Within HSE, orthorhombic lead zirconium tin oxide (Pb$_2$ZrSnO$_6$) [No. 38] is found to have a calculated band gap of 3.4 eV.
Within GGA-PBEsol, monoclinic titanium niobium nitride (TiNbN$_2$) [No. 12] (biaxially strained by -2% in the (001) plane) is found to have a longest distance from Ti to its first shell of neighbours of 2.115 Å and a strain normal to the (001) plane of 1.786 %.
Within GGA-PBEsol, rhombohedral cesium thallium lead fluoride (CsTlPb$_2$F$_6$) [No. 146] is found to have a calculated smallest direct gap of 4.142 eV.
cubic sodium tantalate [No. 221] (biaxially strained by +3% in the (001) plane) was studied in DFT-LDA, where its calculated band gap equals 2.0 eV. Experiment gives unstrained NaTaO3 (perovskite, Pnma) a band gap of 4.0 eV (powder, diffuse reflectance).
Within AM05, tetragonal Al$_4$PAs$_3$ [No. 115] is found to have a calculated band gap of 1.3 eV.
Within GGA-PBE, monoclinic magnesium zinc telluride (Mg$_3$Zn$_5$Te$_8$) [No. 6] is found to have a mean electron mass of 0.12 m_e.
Within GGA-PBEsol, 15R-silicon carbide [No. 160] is found to have a hole mass (harmonic mean over directions) of 0.616 m_e. Experiment gives SiC (6H, P63mc) a hole mass of 1 m_e (single overall value).
Within MACE-MPA-0 (machine-learned potential), an isolated sheet of SnGeSe$_2$ is found to have a lowest optical phonon at the zone centre (negative if imaginary) of 55.43 cm⁻¹.
Within SCAN, cubic BaSrHfNbO$_6$ [No. 216] (remark: doubtful: it includes the strain energy of another functional's geometry) is found to have an energy of formation of -3.4 eV/atom.
An isolated sheet of HAlO$_2$ was studied in HSEsol (remark: doubtful: the run may have ended in a false, metastable or unconverged electronic or spin state), where its calculated band gap equals 5.8 eV.
Within PBE+D4, orthorhombic phosphorus [No. 64] (biaxially strained by +0.8% in the (010) plane) is found to have a density of states within about 0.2 eV of the Fermi level of 0.039 states/eV per atom, an energy relative to the unstrained cell of 1.258 meV/atom and a mean in-plane stress, positive in tension of 1.341 GPa.
Within MACE-MPA-0+D3(BJ) (machine-learned potential), cubic potassium niobate [No. 221] is found to have a volume of 13 Å³/atom. Experimentally, KNbO3 (P4mm) has a volume of 12.98 Å³/atom (diffraction).
hexagonal MoSSe [No. 187] (biaxially strained by +0.8% in the (0001) plane) was studied in PBE+D3(BJ), where its volume equals 19 Å³/atom.
cubic antimony [No. 221] (P = 1 GPa) was studied in RPBE, where its density of states at the Fermi level equals 0.491 states/eV per atom and its mean Fermi velocity equals 15.89 10⁵ m/s.
rock-salt magnesium sulfide [No. 225] was studied in GGA-PBEsol, where its elastic constant C44 equals 54.35 GPa, its Poisson's ratio (Hill average) equals 0.217, its longitudinal speed of sound in a polycrystal equals 7.524 km/s, its transverse speed of sound in a polycrystal equals 4.524 km/s and its elastic Debye temperature equals 575.4 K.
Within GGA-PBEsol, hexagonal Ti$_9$Nb intermetallic [No. 187] (P = 10 GPa) is found to have a density of states within about 0.2 eV of the Fermi level of 1.167 states/eV per atom.
Within GGA-PBE, monoclinic GeSi$_2$O$_6$ [No. 15] (lattice parameters set to TiSi$_2$O$_6$ values) is found to have a mean distance to the nearest neighbour of 1.668 Å and a mean distance from the Ge site to its 6 nearest neighbours of 1.983 Å.
hexagonal molybdenum aluminum carbide (Mo$_3$AlC$_2$) [No. 194] was studied in PET-OMAD-S (machine-learned potential), where its energy of formation equals -0.1 eV/atom.
Within MACE-MPA-0 (machine-learned potential), orthorhombic SnSiO$_4$ [No. 65] (uniaxial strain ε = +0.5% along [100]) is found to have an energy relative to the unstrained cell of 0.306 meV/atom and a uniaxial stress, positive in tension of 1.925 GPa.
Within GGA-PBEsol, monoclinic ZnTi$_2$P$_2$Cl$_2$ [No. 8] is found to have a density of states within about 0.2 eV of the Fermi level of 0.568 states/eV per atom.
Within r²SCAN+rVV10, MoSTe [R3m] (remark: doubtful: it includes the strain energy of another functional's geometry) is found to have an energy of formation of -0.6 eV/atom.
orthorhombic CaInCo$_2$Al$_8$ intermetallic [No. 65] was studied in r²SCAN (remark: doubtful: it includes the strain energy of another functional's geometry), where its energy of formation equals -0.3 eV/atom.
Within PBE0@PBE, an isolated sheet of hafnium zirconium tin sulfide (HfZrSn$_4$S$_{12}$) (ε$_{xx}$ = +4%, other strain components zero, x ∥ shortest lattice vector) is found to have an ionization energy of 7.9 eV.
Within DFT-LDA, GeSSe [P3m1] is found to have an elastic constant C44 of 11.61 GPa and a Poisson's ratio (Hill average) of 0.286.